| formula | symmetry | experiment | method | volume [Å3/atom] |
|---|---|---|---|---|
| monoclinic Co1 Ru1 Si3 W1 Zr3 | Pm, monoclinic | - | DFT-PBEsol | 15.6 |
| tetragonal ordered In0.75Ga0.25Se | I422, tetragonal | - | PET-OMat-S (machine-learned potential) | 27.8 |
| chalcostibite CuSbS2 | Pnma, orthorhombic | volume = 20.69 Å³/atom (diffraction) | PW91 | 21.7 |
| orthorhombic Co2 Ge1 | Pnma, orthorhombic | - | PET-OMat-S (machine-learned potential) | 11.6 |
| monoclinic ordered TiGe0.5Si1.5 | C2, monoclinic | - | DFT-PBE | 14.7 |
| orthorhombic ordered ZnS0.6Se0.2Te0.2 | Imm2, orthorhombic | - | PET-OMat-S (machine-learned potential) | 22.6 |
| Ge3Si3N8 | C2 | - | PET-MAD-S 1.6+D3(BJ) (machine-learned potential) | 10.3 |
| cubic ordered Cs0.25K0.75 | Fm-3m, cubic | - | PET-OMAD-S (machine-learned potential) | 79.2 |